LiHSe (Cc), [001] axis strained uniaxially by +1.6% by HSE06 => unit-cell edge length a 5.843 Å, b lattice parameter 5.846 Å, lattice constant c 6.499 Å, density 2.605 g/cm^3, mean nearest-neighbour distance 1.851 Å, shortest H–X distance (X in the first shell) 1.468 Å
intermetallic BaCu₂Al (R3̄m) by r²SCAN => unit-cell edge length a 4.302 Å, lattice constant c 17.20 Å, density 5.267 g/cm^3, mean nearest-neighbour distance 2.670 Å, shortest Al–X distance (X in the first shell) 2.502 Å, largest Al–ligand distance in the first coordination shell 2.502 Å
Pd₅SnSi (palladium tin silicide) (P4/mmm) by r²SCAN => unit-cell edge length a 3.974 Å, lattice constant c 6.936 Å, density 10.29 g/cm^3, mean nearest-neighbour distance 2.546 Å [expt.: a = 3.95, c = 6.959 Å (cell quoted from ICSD entry 649621)]
Tl₂H₂I₃Br (Fmm2) by r²SCAN => unit-cell edge length a 8.267 Å, b lattice parameter 11.28 Å, lattice constant c 11.24 Å, density 5.520 g/cm^3, mean nearest-neighbour distance 2.256 Å
GaAl₃AsSb₃ (R3m) by r²SCAN => unit-cell edge length a 4.275 Å, lattice constant c 41.89 Å, density 4.441 g/cm^3, mean nearest-neighbour distance 2.587 Å, shortest Ga–X distance (X in the first shell) 2.632 Å, largest Ga–ligand distance in the first coordination shell 2.647 Å
In₄GaSb₅ (indium gallium antimonide) (I4̄) by r²SCAN => unit-cell edge length a 10.23 Å, lattice constant c 6.473 Å, density 5.583 g/cm^3, mean nearest-neighbour distance 2.750 Å
Mg₃STe₂ (Imm2) by r²SCAN => unit-cell edge length a 4.380 Å, b lattice parameter 13.19 Å, lattice constant c 6.152 Å, density 3.366 g/cm^3, mean nearest-neighbour distance 2.576 Å
Na₃MoO₃F₃ (R3), -1.5% (0001) biaxial strain by r²SCAN => unit-cell edge length a 5.507 Å, lattice constant c 14.75 Å, density 3.472 g/cm^3, mean nearest-neighbour distance 2.013 Å, shortest Na–X distance (X in the first shell) 2.228 Å, largest Na–ligand distance in the first coordination shell 2.428 Å [expt.: unstrained Na3MoO3F3 (R3): a = 5.631, c = 14.546 Å (diffraction)]
Ca₃GaO (calcium gallium oxide) (Pm3̄m) by r²SCAN => unit-cell edge length a 4.769 Å, density 3.153 g/cm^3, mean nearest-neighbour distance 2.582 Å, average bond length from Ca to its 2 closest atoms 2.384 Å
Zr3S5Te (P3m1), -1.5% uniaxial strain along [11-20] by r2SCAN+D3(BJ) => unit-cell edge length a 3.710 Å, lattice constant c 18.13 Å, density 4.355 g/cm^3, mean nearest-neighbour distance 2.591 Å, shortest Te–X distance (X in the first shell) 2.891 Å, largest Te–ligand distance in the first coordination shell 2.905 Å
MgCuO₂ (magnesium copper oxide) (Cmme) by r²SCAN => unit-cell edge length a 6.025 Å, b lattice parameter 8.224 Å, lattice constant c 3.024 Å, density 5.313 g/cm^3, mean nearest-neighbour distance 2.006 Å
intermetallic Hf₄RhZn (P4/mmm), +2% (001) biaxial strain by r²SCAN => unit-cell edge length a 3.315 Å, lattice constant c 10.58 Å, density 12.60 g/cm^3, mean nearest-neighbour distance 2.871 Å, shortest Hf–X distance (X in the first shell) 2.842 Å, largest Hf–ligand distance in the first coordination shell 3.582 Å
cubic NbC by r²SCAN => unit-cell edge length a 4.482 Å, density 7.741 g/cm^3, mean nearest-neighbour distance 2.241 Å, shortest C–X distance (X in the first shell) 2.241 Å, largest C–ligand distance in the first coordination shell 2.241 Å [expt.: a = 4.467 Å (X-ray diffraction), density = 7.85 g/cm³ (face-centred cubic, theoretical density)]
Al₄P₂AsSb (Amm2), +0.75% (001) biaxial strain by r²SCAN => unit-cell edge length a 4.058 Å, b lattice parameter 8.122 Å, lattice constant c 11.32 Å, density 3.262 g/cm^3, mean nearest-neighbour distance 2.436 Å, shortest As–X distance (X in the first shell) 2.469 Å
Y₃Sc₂InN₆ (yttrium scandium indium nitride) (C2/m), [010] axis strained uniaxially by +3.6% by r²SCAN => unit-cell edge length a 10.49 Å, b lattice parameter 4.933 Å, lattice constant c 6.632 Å, density 5.665 g/cm^3, mean nearest-neighbour distance 2.285 Å, shortest Sc–X distance (X in the first shell) 2.219 Å
SrMgAuSi2 (I-4m2) by r²SCAN => unit-cell edge length a 4.337 Å, lattice constant c 10.87 Å, density 5.928 g/cm^3, mean nearest-neighbour distance 2.665 Å
ZnTe (zinc telluride) (P6₄22), +2.4% (112̄0) biaxial strain by HSE06 => unit-cell edge length a 4.373 Å, lattice constant c 9.963 Å, density 5.949 g/cm^3, mean nearest-neighbour distance 2.719 Å, shortest Te–X distance (X in the first shell) 2.709 Å, largest Te–ligand distance in the first coordination shell 2.741 Å [expt.: unstrained ZnTe (zincblende, F-43m): density = 5.6 g/cm³ (300 K)]
TaNbAs₂P₂ (Cm) by r²SCAN => unit-cell edge length a 9.119 Å, b lattice parameter 3.354 Å, lattice constant c 7.678 Å, density 7.881 g/cm^3, mean nearest-neighbour distance 2.521 Å, β angle of the conventional unit cell 119.4 deg
CuNb₂Sb₃ (copper niobium antimonide) (P4̄m2), [001] axis strained uniaxially by +1.5% by r²SCAN => unit-cell edge length a 3.746 Å, lattice constant c 8.535 Å, density 8.521 g/cm^3, mean nearest-neighbour distance 2.787 Å, shortest Nb–X distance (X in the first shell) 2.857 Å, largest Nb–ligand distance in the first coordination shell 3.049 Å
HfSSe (P3m1) by r2SCAN+D3(BJ) => unit-cell edge length a 3.681 Å, lattice constant c 6.037 Å, density 6.785 g/cm^3, mean nearest-neighbour distance 2.577 Å, shortest Se–X distance (X in the first shell) 2.662 Å, largest Se–ligand distance in the first coordination shell 2.662 Å
Ga₂AlN₂P (Imm2), +1% (100) biaxial strain by HSE06 => unit-cell edge length a 3.370 Å, b lattice parameter 10.23 Å, lattice constant c 4.837 Å, density 4.489 g/cm^3, mean nearest-neighbour distance 2.001 Å, shortest Ga–X distance (X in the first shell) 1.978 Å
intermetallic Cr₂Mn (Cmcm), +1.6% (010) biaxial strain by r²SCAN => unit-cell edge length a 2.853 Å, b lattice parameter 11.72 Å, lattice constant c 4.039 Å, density 7.819 g/cm^3, mean nearest-neighbour distance 2.389 Å, shortest Mn–X distance (X in the first shell) 2.413 Å
intermetallic YPb₂ (Cmcm), -1.5% (100) biaxial strain by r²SCAN => unit-cell edge length a 4.581 Å, b lattice parameter 16.56 Å, lattice constant c 4.427 Å, density 9.953 g/cm^3, mean nearest-neighbour distance 3.181 Å, shortest Y–X distance (X in the first shell) 3.222 Å [expt.: YPb2 (Cmcm): a = 4.55, b = 16.46, c = 4.45 Å (diffraction, on the paper's own axes)]
Hf₃ZrC₂N₂ (P4/mmm) by r²SCAN => unit-cell edge length a 3.256 Å, lattice constant c 9.181 Å, density 11.58 g/cm^3, mean nearest-neighbour distance 2.282 Å
VTaGe4 (C2/m), at 10 GPa by r²SCAN => unit-cell edge length a 8.813 Å, b lattice parameter 3.254 Å, lattice constant c 6.515 Å, density 9.992 g/cm^3, mean nearest-neighbour distance 2.635 Å, shortest Ge–X distance (X in the first shell) 2.621 Å
intermetallic MoIrAl (Imma) by r²SCAN => unit-cell edge length a 4.599 Å, b lattice parameter 5.106 Å, lattice constant c 7.487 Å, density 11.91 g/cm^3, mean nearest-neighbour distance 2.495 Å
Sn₂AsS (R3̄m) by PBEsol => unit-cell edge length a 4.023 Å, lattice constant c 19.95 Å, density 6.136 g/cm^3, mean nearest-neighbour distance 2.850 Å, shortest Sn–X distance (X in the first shell) 2.843 Å, largest Sn–ligand distance in the first coordination shell 2.870 Å
Ge₂STe (Cm), +0.5% (001) biaxial strain by PBEsol => unit-cell edge length a 7.165 Å, b lattice parameter 4.001 Å, lattice constant c 6.781 Å, density 5.525 g/cm^3, mean nearest-neighbour distance 2.588 Å, shortest Te–X distance (X in the first shell) 2.794 Å
intermetallic La₄AlGa₃ (Cm), -1% (001) biaxial strain by r²SCAN => unit-cell edge length a 9.162 Å, b lattice parameter 8.451 Å, lattice constant c 6.257 Å, density 5.838 g/cm^3, mean nearest-neighbour distance 2.914 Å, shortest Ga–X distance (X in the first shell) 2.601 Å
HfZrS₃Te (Cm) by r2SCAN+D3(BJ) => unit-cell edge length a 14.12 Å, b lattice parameter 3.734 Å, lattice constant c 6.442 Å, density 5.422 g/cm^3, mean nearest-neighbour distance 2.594 Å, β angle of the conventional unit cell 117.1 deg
CsSbCl₆ (R3̄), +2.4% (0001) biaxial strain by r²SCAN => unit-cell edge length a 9.973 Å, lattice constant c 8.934 Å, density 3.026 g/cm^3, mean nearest-neighbour distance 2.552 Å, shortest Cl–X distance (X in the first shell) 2.397 Å, largest Cl–ligand distance in the first coordination shell 2.397 Å
KBe₂BO₃F₂ (R32) by PBEsol => unit-cell edge length a 4.432 Å, lattice constant c 18.80 Å, density 2.397 g/cm^3, mean nearest-neighbour distance 1.598 Å [expt.: a = 4.429 Å (R32 layered structure, 300 K, synchrotron powder XRD), density = 2.4 g/cm³ (single crystal)]